First-principles data

[DFT (r2SCAN)] GaAlPAs [R3m]: theoretical direct band gap = 1.679 eV
[PET-OMAD-S (machine-learned potential)] cubic TaC, +1.5% uniaxial strain along [110]: atomic volume = 11.0 Å³/atom [observed: unstrained TaC (Fm-3m): volume 11.04 Å³/atom (diffraction)]
[hybrid DFT (HSE06)] cubic GaN: atomic volume = 11.4 Å³/atom [observed: GaN (P63mc): volume 11.52 Å³/atom (diffraction)]
[DFT (r2SCAN)] ScZr3O [Pm-3m, #221]: enthalpy of formation = -1.18 eV atom⁻¹
[AM05] InAl3P3Sb [Pmm2, #25]: theoretical direct band gap = 0.910 eV
[hybrid DFT (HSE06)] InAl4As3P2 [Imm2, #44]: theoretical direct band gap = 1.940 eV
[DFT (r2SCAN)] Li2ZnSi [F-43m, #216]: atomic volume = 13.5 Å³/atom [observed: Li2ZnSi (P-3m1): volume 16.06 Å³/atom (diffraction)]
[HSE12s] Au3AgBi2 [I4/mmm, #139]: theoretical E_gap = 0.00 eV